Computed values

Task: estimate the PBEsol result for PbZrO3 in Imma (remark: without LO-TO splitting).
Answer: maximum zone-center phonon frequency (no LO-TO splitting) 768 1/cm

Q: What does PET-MAD-S 1.6 (machine-learned potential) give for B3N2P in I-4m2?
A: The Hill shear modulus is 210.3 GPa, the Young's modulus (Voigt–Reuss–Hill average) is 493.6 GPa, the C11 is 423.1 GPa, the C12 is 72.79 GPa, the C13 is 200.3 GPa and the C33 is 559.3 GPa.

Task: estimate the r2SCAN result for W₃Cr₅ in P4/mmm, #123.
Answer: atomic volume 13.1 A^3/atom

Task: estimate the LDA result for FrGaTe₂ in P6₃/mmc, #194.
Answer: bulk modulus K 35 GPa

Task: estimate the EAM (force field) result for Zr₃Mg₂ in R3̄m, #166.
Answer: atomic volume 22.0 A^3/atom

Q: What does PBEsol give for ordered Hg₀.₂₅Mg₀.₇₅S₀.₇₅Se₀.₂₅ in R3m, #160?
A: The C13 is 38.41 GPa, the C33 is 86.81 GPa, the C44 is 14.53 GPa, the Hill-averaged Poisson ratio is 0.364, the longitudinal wave velocity of the polycrystalline aggregate is 4.477 km s⁻¹ and the polycrystalline transverse sound velocity is 2.068 km s⁻¹.

Task: estimate the LDA result for PbSe2 in I4/mcm (+1.5% biaxial strain in the (001) plane).
Answer: theoretical band gap 0.00 eV

Q: What does r2SCAN+SOC give for V₃TiRh₂ in P4mm, #99?
A: The theoretical band gap is 0.00 eV.

Q: What does r2SCAN give for ordered Ga₀.₇₅Al₀.₂₅As in Cm, #8 (remark: without LO-TO splitting)?
A: The maximum zone-center phonon frequency (no LO-TO splitting) is 355 1/cm.

Task: estimate the PET-OMat-S (machine-learned potential) result for Mg₂NiCu in P4/mmm, #123 (remark: without LO-TO splitting).
Answer: maximum zone-center phonon frequency (no LO-TO splitting) 295 1/cm

Q: What does rigid-ion Morse (force field) give for ordered Mg₀.₇₅Zn₀.₂₅O in C2/m, #12 (-1.5% equibiaxial strain in (100))?
A: The atomic volume is 9.2 A^3/atom.

Task: estimate the r2SCAN result for ordered Al₀.₅Ga₀.₅P in P4̄m2, #115 (SL with (m, n) = (4, 4)).
Answer: atomic volume 20.4 A^3/atom

Task: estimate the MACE-MPA-0+D3(BJ) (machine-learned potential) result for La6IrO12 in R-3 (+0.8% uniaxial strain along [0001]) (remark: without LO-TO splitting).
Answer: maximum zone-center phonon frequency (no LO-TO splitting) 583 1/cm

Task: estimate the PBEsol result for cubic titanium(IV) sulfide in Fd3̄m, #227 (remark: without LO-TO splitting).
Answer: maximum zone-center phonon frequency (no LO-TO splitting) 380 1/cm

Task: estimate the PET-OMAD-S (machine-learned potential) result for BaSr3Pd4Ag2 in C2.
Answer: atomic volume 24.0 A^3/atom

Task: estimate the LDA result for InAlP2 in I-42d.
Answer: lowest optical phonon frequency at Γ (imaginary shown as negative) 80.96 1/cm

Q: What does BEEF-vdW give for In₃Sn in Pm3̄m, #221?
A: The formation energy is 0.01 eV/atom.

Q: What does HSE06 give for InGa4BAs6 in P3m1 (on the lattice of InGa4BP6)?
A: The theoretical E_g^dir is 0.292 eV.

Task: estimate the optPBE-vdW result for TaCu3Al2 in P4/mmm.
Answer: lowest optical phonon frequency at Γ (imaginary shown as negative) 97.05 1/cm

Task: estimate the r2SCAN result for SrSnSe₂ in R3̄m, #166.
Answer: atomic volume 29.6 A^3/atom

Q: What does HSE12 give for CdPb3S4 in R3m (at 0.5 GPa)?
A: The theoretical band gap is 1.69 eV.

Task: estimate the r2SCAN result for Mg5Pd in P4/mmm.
Answer: c-axis resistivity scaling figure of merit (ρ_0λ) 12.49 10⁻¹⁶ Ω m²

Q: What does PBEsol give for Mg₃GeC₂N₆ in C2/m, #12 (remark: doubtful: it relaxed to a cell whose proportions differ from the given one's by over 8%)?
A: The atomic volume is 11.7 A^3/atom.

Experimentally, GeP (C2/m) has a volume of 20.75 Å³/atom (90 K, diffraction).
Task: estimate the r2SCAN+D3(BJ) result for GeP (germanium phosphide) in P6̄m2, #187.
Answer: atomic volume 17.0 A^3/atom

Task: estimate the r2SCAN result for ordered In₀.₂₅Al₀.₇₅P in Amm2, #38 (at 3 GPa).
Answer: theoretical E_g^dir 1.738 eV

Q: What does HISS+SOC give for ordered AgMgInTe₀.₅Se₂.₅ in P1, #1?
A: The electron band mass is 0.16 mₑ.

Q: What does r2SCAN give for In2Al2GaP4As in Imm2?
A: The formation energy is -0.53 eV/atom.

Q: What does PET-OMat-S (machine-learned potential) give for NbMoGe₂ in P3m1, #156?
A: The bulk modulus K is 168 GPa.

Task: estimate the HISS result for BeZn₃O₄ in I4̄2m, #121.
Answer: theoretical E_g^dir 4.355 eV

Q: What does r2SCAN give for KPbSb in P6₃mc, #186?
A: The formation energy is -0.44 eV/atom.

Task: estimate the PBEsol result for K2SrCd2S4 in C2/m.
Answer: lattice constant a 15.88 Å, b-axis lattice constant 4.171 Å, cell length c 7.729 Å, theoretical density 3.585 g/cm3, ⟨d_NN⟩ 2.724 Å and β angle of the conventional unit cell 110.1 deg

When InAs (F-43m) is measured, the volume is 27.79 Å³/atom (diffraction).
Task: estimate the GFN1-xTB (tight binding) result for InAs (indium(III) arsenide) in Cmc2₁, #36.
Answer: atomic volume 28.1 A^3/atom